Computed values

AsGePPb (R3m) was studied in MACE-MPA-0+D3(BJ) (machine-learned potential) (remark: without LO-TO splitting), where its maximum zone-center phonon frequency (no LO-TO splitting) equals 362 cm-1.
defect chalcopyrite HgGa2Se4 (I-4) was studied in GGA-PBEsol (remark: without LO-TO splitting), where its maximum zone-center phonon frequency (no LO-TO splitting) equals 254 cm-1.
AgAuSn2 (P3m1) was studied in PET-OMat-S (machine-learned potential) (remark: without LO-TO splitting), where its maximum zone-center phonon frequency (no LO-TO splitting) equals 165 cm-1.
In experiments on GaSb (F-43m), the highest zone-centre phonon is 226 cm⁻¹ (by Raman scattering, on a bulk sample). Within PET-OMAD-S (machine-learned potential), wurtzite GaSb (P63mc) (-2% biaxial strain in the (10-10) plane) (remark: without LO-TO splitting) is found to have a maximum zone-center phonon frequency (no LO-TO splitting) of 221 cm-1.
Within GGA-PBEsol, zincblende CHf (F-43m) (+2.4% uniaxial strain along [111]) (remark: without LO-TO splitting) is found to have a maximum zone-center phonon frequency (no LO-TO splitting) of 563 cm-1.
GaInSb2 (Cm) was studied in PET-MAD-S 1.6 (machine-learned potential) (remark: without LO-TO splitting), where its maximum zone-center phonon frequency (no LO-TO splitting) equals 146 cm-1.
NbO4P (Cmmm) was studied in SevenNet-l3i5 (machine-learned potential) (remark: without LO-TO splitting), where its maximum zone-center phonon frequency (no LO-TO splitting) equals 758 cm-1.
Within GGA-PBEsol, CdPbSeTe (R3m) (-1.6% uniaxial strain along [0001]) (remark: without LO-TO splitting) is found to have a maximum zone-center phonon frequency (no LO-TO splitting) of 132 cm-1.
Within r²SCAN, HfO8TiZr2 (Immm) (remark: without LO-TO splitting) is found to have a maximum zone-center phonon frequency (no LO-TO splitting) of 797 cm-1.
Within PET-OMAD-S (machine-learned potential), BiN4NbZn2 (Pm) (remark: without LO-TO splitting) is found to have a maximum zone-center phonon frequency (no LO-TO splitting) of 865 cm-1.
NiPtSi (F-43m) was studied in GGA-PBE (remark: without LO-TO splitting), where its maximum zone-center phonon frequency (no LO-TO splitting) equals 265 cm-1.
Ga4SeS3 (P3m1) (+1.5% biaxial strain in the (0001) plane, other dimensions held) was studied in PBE+D3(BJ) (remark: without LO-TO splitting), where its maximum zone-center phonon frequency (no LO-TO splitting) equals 339 cm-1.
Within r²SCAN, BaCaOS (Cmcm) (remark: without LO-TO splitting) is found to have a maximum zone-center phonon frequency (no LO-TO splitting) of 589 cm-1.
B2 AlRu (Pm-3m) was studied in GGA-PBE (remark: without LO-TO splitting), where its maximum zone-center phonon frequency (no LO-TO splitting) equals 314 cm-1.
Within GGA-PBEsol, MgTe (P63mc) (+3% uniaxial strain along [11-20]) (remark: without LO-TO splitting) is found to have a maximum zone-center phonon frequency (no LO-TO splitting) of 273 cm-1.
Ge3O16Sn9 (C222) was studied in MACE-MPA-0 (machine-learned potential) (remark: without LO-TO splitting), where its maximum zone-center phonon frequency (no LO-TO splitting) equals 546 cm-1.
Within MACE-MPA-0 (machine-learned potential), Al2LaO6Y (P4/mmm) (remark: without LO-TO splitting) is found to have a maximum zone-center phonon frequency (no LO-TO splitting) of 739 cm-1.
Within PET-OMat-S (machine-learned potential), Al4IrPd (P4/mmm) (remark: without LO-TO splitting) is found to have a maximum zone-center phonon frequency (no LO-TO splitting) of 364 cm-1.
GaInPSb (Pmm2) (-1.2% biaxial strain in the (100) plane) was studied in SevenNet-l3i5+D3(BJ) (machine-learned potential) (remark: without LO-TO splitting), where its maximum zone-center phonon frequency (no LO-TO splitting) equals 331 cm-1.
Within GGA-PBE, a two-dimensional (2D) nanosheet of GaInSe2 (+0.8% uniaxial strain in its plane, at right angles to a shortest lattice vector) (remark: without LO-TO splitting) is found to have a maximum zone-center phonon frequency (no LO-TO splitting) of 259 cm-1.
α-Zr (P63/mmc) was studied in EAM (force field) (remark: without LO-TO splitting), where its maximum zone-center phonon frequency (no LO-TO splitting) equals 181 cm-1.
Mo3S8W (Pmm2) was studied in GFN1-xTB (tight binding) (remark: doubtful: it relaxed to a cell whose proportions differ from the given one's by over 8%; without LO-TO splitting), where its maximum zone-center phonon frequency (no LO-TO splitting) equals 429 cm-1.
Within GGA-PBEsol, MgZnSe2 (R3m) (remark: without LO-TO splitting) is found to have a maximum zone-center phonon frequency (no LO-TO splitting) of 294 cm-1.
When unstrained B3BiO6 (C2) is measured, the highest zone-centre phonon is 1484 cm⁻¹ (single crystal, 300 K, polarized infrared reflectivity). alpha-B3BiO6 (+0.75% biaxial strain in the (100) plane) was studied in GGA-PBE (remark: without LO-TO splitting), where its maximum zone-center phonon frequency (no LO-TO splitting) equals 1439 cm-1.